formula & symmetry & observed & method & remark & result \\
\hline
BiB3O6 & #148 & - & an optimally tuned hybrid (PBE-based) & - & tuned short-range Fock exchange fraction α 30.2 %; WF spread Ω for the orbital used to tune the hybrid 0.97 Å² \\
MgInZr4N3 & P3m1 & - & DFT-r2SCAN & - & magnetization M 0.04 μ_B/atom \\
SbO(AsO4) & #62 & - & r2SCAN+rVV10 & - & average electron effective mass 0.34 m_0 \\
CsNiRu2Sb3 & #71 & - & r2SCAN+rVV10 & - & volume 28.2 Å³/atom \\
Sc2Be2I & #187 & - & DFT-PBE & - & magnetization M 0.00 μ_B/atom \\
CsPbOF & #129 & - & r2SCAN+rVV10 & - & volume 28.0 Å³/atom \\
BaSi & #141 & BaSi (Cmcm): formation enthalpy = -100 kJ/mol (give or take 0.03, by Knudsen effusion) & DFT-PBE & - & formation energy -0.37 eV/atom \\
GaSe, doped with 10^17.55 cm⁻³ Cu, grown at 800 °C with anion share 1 & - & - & VASP (PBEsol) & in holes, at the solubility limit & log10 of the maximum achievable doping in cm⁻³ 14.53 \\